[DFT-r2SCAN] LaAuO3 in Pbcm, No. 57: crystallographic density Dx = 8.43 g/cm3, atomisation energy per atom = 5.27 eV atom⁻¹
[DFT-PBE] elpasolite Rb2KAlF6 in Fm-3m, No. 225: crystallographic density Dx = 3.39 g/cm3, formation energy with respect to competing phases = -17 meV atom⁻¹, atomisation energy per atom = 4.44 eV atom⁻¹; vs experimental value: density 3.554 g/cm³ (elpasolite, single crystal, 293 K, X-ray density, single-crystal X-ray diffraction)
[DFT-PBEsol] Cs2AlF5 in P4/mmm, No. 123: V/N = 20 Å³/atom; vs experimental value: Cs2AlF5 (Pmn21): volume 19.29 Å³/atom (295 K, diffraction)
[r²SCAN+U+rVV10] Cs2MnCl6 in Fm-3m: largest local moment = 3.17 μ_B, magnetic polarization J = 0.00 T, magnetic energy difference ΔE = E_other − EFM (lowest-energy other order) = -2 meV per magnetic atom
[DFT-r2SCAN] Rh2B in Pnnm, No. 58: enthalpy of formation = -0.3 eV atom⁻¹
[the learned potential PET-MAD, at its own relaxed structure and not DFT's] Y3Sn2Si in Cmcm, No. 63: volume V after geometry optimisation with a machine-learned force field = 25.74 Å³/atom, ML-potential energy of formation for structures optimised with the same potential = -0.837 eV atom⁻¹, energy relative to competing phases from a machine-learning potential at its own optimized geometries = 45 meV atom⁻¹
[r²SCAN+D4] (CNCl)4(CCl4) in I-4, No. 82: crystallographic density Dx = 1.67 g/cm3, formation energy with respect to competing phases = 336 meV atom⁻¹
[DFT-r2SCAN] BeSi2P2 in I41/amd: enthalpy of formation = -0.3 eV atom⁻¹
[DFT-r2SCAN] LiGdPb in P6_3mc, No. 186: enthalpy of formation = -0.6 eV atom⁻¹
[DFT-PBE] YSbO2S in P2_1/m, No. 11: net magnetization = 0.0 Bohr magnetons per atom
[DFT-r2SCAN] Ca2VCo2Ge5 in Ibam, No. 72, non-spin-polarized: V/N = 17 Å³/atom
[r²SCAN+rVV10] Zn2In2S5 in R3m, No. 160: V/N = 22 Å³/atom; vs experimental value: volume 22.00 Å³/atom (diffraction)
[r²SCAN+U] Hg2V3F12 in C2/m, No. 12: crystallographic density Dx = 2.99 g/cm3, formation energy with respect to competing phases = 25 meV atom⁻¹
[DFT-r2SCAN] Na3BiZn2O6 in C2/m, No. 12: net magnetization = 0.0 Bohr magnetons per atom
[r²SCAN+U] Li3Fe2PdF12 in Cmm2, No. 35: enthalpy of formation = -2.6 eV atom⁻¹
[DFT-HSE06] RaMg2Cl6 in P-31m, No. 162: calculated band gap Eg = 6.7 eV
[r²SCAN+rVV10] ZnCr2O2Cl4 in P2_1/c, No. 14: crystallographic density Dx = 3.45 g/cm3, formation energy with respect to competing phases = 44 meV atom⁻¹, atomisation energy per atom = 4.06 eV atom⁻¹
[r²SCAN+rVV10] NiFeSe4 in P2_1/c, No. 14: net magnetization = 0.0 Bohr magnetons per atom
[DFT-r2SCAN] La4C in Pm-3m, No. 221: net magnetization = 0.4 Bohr magnetons per atom
[DFT-r2SCAN] AgRe2O8 in P-1 (remark: the magnetic order is undecided): largest local moment = 0.51 μ_B, magnetic polarization J = 0.06 T, magnetic energy difference ΔE = E_other − EFM (lowest-energy other order) = 0.0 meV per magnetic atom
[DFT-PBE] 1:2 ordered perovskite Ba3MgNb2O9: net magnetization = 0.0 Bohr magnetons per atom
[r²SCAN+rVV10] L11 AgSbTe2: V/N = 28 Å³/atom; vs experimental value: AgSbTe2 (P4/mmm): volume 27.91 Å³/atom (293 K, diffraction)
[DFT-r2SCAN] PdZn2 in Pnma, No. 62: crystallographic density Dx = 9.39 g/cm3, atomisation energy per atom = 2.78 eV atom⁻¹, electronic DOS g(EF) = 0.333 per eV per atom
[DFT-r2SCAN] La2FeGaO6 in R-3: V/N = 12 Å³/atom